Calculated properties

[HSE06] tetragonal Ca3STe2 (space group I4/mmm), with the lattice vectors of Sr3STe2: calculated E_g (direct) = 2.991 eV
[PBEsol+D3(BJ)] orthorhombic Cd3ZnSe2Te2 (space group Amm2): calculated E_g = 0.4 eV
[SOGGA11] monoclinic Al4N3As (space group Cm): mean density of states in a window of roughly ±0.2 eV centred on E_F = 0.048 states/eV per atom
[HSE06] Sn2Cd2SeTe3 (space group Pm): calculated E_g = 1.0 eV
[r2SCAN] tetragonal Be4Na4AsP3 (space group I4mm), at p = 3 GPa: calculated E_g (direct) = 1.977 eV
[r2SCAN] rhombohedral vanadium molybdenum nitride V2MoN3 (space group R32) (remark: without LO-TO splitting): highest phonon wavenumber at q = 0 (without LO–TO splitting) = 647 cm-1
[PBEsol] rhombohedral beryllium cadmium zinc sulfide Be2CdZn2S5 (space group R3m) (remark: without LO-TO splitting): highest phonon wavenumber at q = 0 (without LO–TO splitting) = 624 cm-1
[GFN1-xTB (tight binding)] trigonal tin silicide SnSi3 (space group P-3m1), at p = 4.5 GPa: volume = 23 Å³/atom
[r2SCAN+rVV10] Ni5SbTe2 (space group I4/mmm), at 8 GPa: mean density of states in a window of roughly ±0.2 eV centred on E_F = 0.653 states/eV per atom
[r2SCAN] orthorhombic CaLaPdAg intermetallic (space group Amm2): mean density of states in a window of roughly ±0.2 eV centred on E_F = 0.681 states/eV per atom, average v_F = 4.153 10⁵ m/s, intraband plasma frequency ω_p (isotropic average) = 3.816 eV, ρ_0λ averaged over transport directions = 16.59 10⁻¹⁶ Ω m²
[SevenNet-0 (machine-learned potential)] hexagonal Al (aluminum) (space group P6/mmm): lowest ω_opt(Γ) (< 0 if imaginary) = -65.14 cm-1
[r2SCAN+D3(BJ)] BTeF (space group Amm2): calculated E_g = 1.5 eV
[MACE-MPA-0 (machine-learned potential)] rhombohedral Ti2Mn2Ru intermetallic (space group R-3m) (remark: doubtful: it relaxed to a cell whose proportions differ from the given one's by over 8%): lowest ω_opt(Γ) (< 0 if imaginary) = 113.8 cm-1
[PBEsol] triclinic Zn3Mg3S2Te4 (space group P1): heat of formation = -0.7 eV/atom
[PBEsol] beta-tin, (110) in-plane biaxial strain of -1%: volume = 27 Å³/atom; vs measured: unstrained Sn (I41/amd): volume 27.05 Å³/atom (diffraction)
[PET-OMAD-S (machine-learned potential)] TiIrGe (space group P63/mmc): Voigt–Reuss–Hill shear modulus = 39.19 GPa, Hill Young's modulus E_H = 110.1 GPa, stiffness matrix element C11 = 319.0 GPa, stiffness matrix element C12 = 195.2 GPa, stiffness matrix element C13 = 121.6 GPa, stiffness matrix element C33 = 252.2 GPa